Computed values

At the DFT-r2SCAN level, rhombohedral Sr$_3$Ca$_3$SnS$_8$ (space group R$\bar{3}$m) (under uniaxial strain of -3% in the [11$\bar{2}$0] direction) shows a strain energy per atom of 5.604 meV atom⁻¹ and an axial stress under uniaxial loading (tensile positive) of -2.291 GPa.
At the HSEsol level, hexagonal KHIBr (space group P6$_3$mc) shows a theoretical band gap of 5.1 eV.
According to M06-2X, monoclinic Cu$_2$GeS$_3$ (space group Cc) has a theoretical band gap of 4.2 eV. In the lab, it shows a band gap of 1.65 eV (powder, 295 K, quantum-efficiency edge).
At the PET-OMAD-S (machine-learned potential) level, AgCuSc2Se4 (space group I-42m) (+1.5% uniaxial strain along [001]) shows a volume of 25 Å^3/atom.
According to DFT-r2SCAN, YCuSe2 (space group P2/m) (remark: without LO-TO splitting) has a top zone-centre optical mode of 217 cm^-1.
According to PET-MAD-S 1.6+D3(BJ) (machine-learned potential), trigonal Au$_2$TiF$_6$ (space group P$\bar{3}$1m) (remark: doubtful: the cell is unstable against strain in DFT) has a Hill-averaged shear modulus G$_H$ of 10.69 GPa, a modulus of elasticity (Hill average) of 30.76 GPa, an elastic stiffness constant C$_{11}$ of 89.22 GPa, an elastic stiffness constant C$_{12}$ of 60.17 GPa, an elastic stiffness constant C$_{13}$ of 82.96 GPa and an elastic stiffness constant C$_{33}$ of 226.6 GPa.
According to DFT-HSE06, Sr2GeO4 (space group P21/m) has a ΔH$_f$ of -2.5 eV per atom.
According to SevenNet-0 (machine-learned potential), tetragonal V$_3$Mo$_5$ (space group P4/mmm) has a volume of 15 Å^3/atom.